First-principles data

Cd-site Li (LiCd) in Cd₂ZnTe₂Se in Cmc2₁ (at the defect's most favorable μ limit) was studied in r2SCAN+rVV10 with HSE06 band edges, where its formation energy with Fermi level in mid gap equals 0.15 eV. Within r2SCAN+U, the (011̄5) SrNi₂(AsO₄)₂ surface in R3̄ (O-terminated, with 2 O beneath, from the bulk band edges) is found to have an electron affinity of 4.14 eV. the (331) BiAlO₄ surface in Cmmm (O-terminated, with BiAlO₂ beneath, from the bulk band edges) was studied in r2SCAN meta-GGA, where its electron affinity equals 7.00 eV. A chemically disordered alloy of In₀.₉₃₈Co₀.₀₆₂Sb in F4̄3m was studied in r2SCAN+rVV10, where its formation energy equals -0.15 eV/atom. The (101̄0) surface plane of KAs₄O₆(N₃) in P6/mmm (terminated by half a plane of O, with 2 As beneath, from the bulk band edges) was studied in r2SCAN meta-GGA, where its ionization potential equals 5.11 eV. Within r2SCAN meta-GGA, the (101̄0) HfFeGe surface in P6̄2m (Hf-terminated, with Ge beneath) is found to have an outer atoms move out from slab middle (Hf) of -0.18 Å. the (100) Zn₂Ni₃O₈ surface in C2/m (Zn-terminated, with 4 O beneath, from the bulk band edges) was studied in HSE06 hybrid DFT, where its electron affinity equals 5.52 eV. A Ca-on-Sn antisite defect (CaSn) in calcium orthostannate in Imma (at the defect's most favorable μ limit) was studied in r2SCAN with HSE06 band edges (remark: further charges may be stable), where its formation energy with Fermi level at valence band top (charge -1) equals 3.84 eV and its formation energy with Fermi level at valence band top (charge -2) equals 5.58 eV. P in dilute solid solution in Nb₃Si in I4̄ was studied in r2SCAN meta-GGA (remark: it replaces Si; with a chemical potential of -1.97 eV for the replaced atom), where its heat of solution from its element equals -3.04 eV. the (001) hafnium monosilicide surface in Cmcm (HfSi-terminated, with HfSi beneath) was studied in r2SCAN meta-GGA, where its tensile surface stress averaged over directions equals 1.7 N/m. Te-site I (ITe) in InSiTe in R3̄m (at the defect's most favorable μ limit) was studied in r2SCAN+rVV10 with HSE06 band edges, where its formation energy with Fermi level in mid gap equals 0.64 eV. Within r2SCAN+U, CaFe5O7 in Cmcm is found to have a volume of 10.7 Å³/atom. When it is measured, the volume is 10.59 Å³/atom (diffraction). Sn-site vanadium in Mg₄SnSe₆ in Cc (at the defect's most favorable μ limit) was studied in r2SCAN+rVV10 with HSE06 band edges, where its formation energy with Fermi level at valence band top (charge +1) equals -0.75 eV, its formation energy with Fermi level at valence band top (charge 0) equals 0.48 eV and its formation energy with Fermi level at valence band top (charge -1) equals 2.33 eV. Ga-site Si (SiGa) in calcium gallate in Pna2₁ (Wyckoff position 4a at (0.09, 0.69, 0.67), chemical potentials most favourable to the defect) was studied in r2SCAN with HSE06 band edges (remark: further charges may be stable), where its formation energy with Fermi level in mid gap equals -1.10 eV. A N-on-Si antisite defect (NSi) in Ca₄SiN₄ in P2₁/c (at the defect's most favorable μ limit) was studied in r2SCAN with HSE06 band edges, where its formation energy with Fermi level at valence band top (charge +1) equals 3.06 eV. Within HSE06 hybrid DFT, the C–Be complex (CB–BeB) in cubic boron nitride is found to have a binding energy (positive if they attract) (Be_B(-1) + C_B(+1) → Be_B–C_B(0)) of 0.82 eV and a binding energy (positive if they attract) (Be_B(-1) + C_B(-1) → Be_B–C_B(-2)) of -0.20 eV.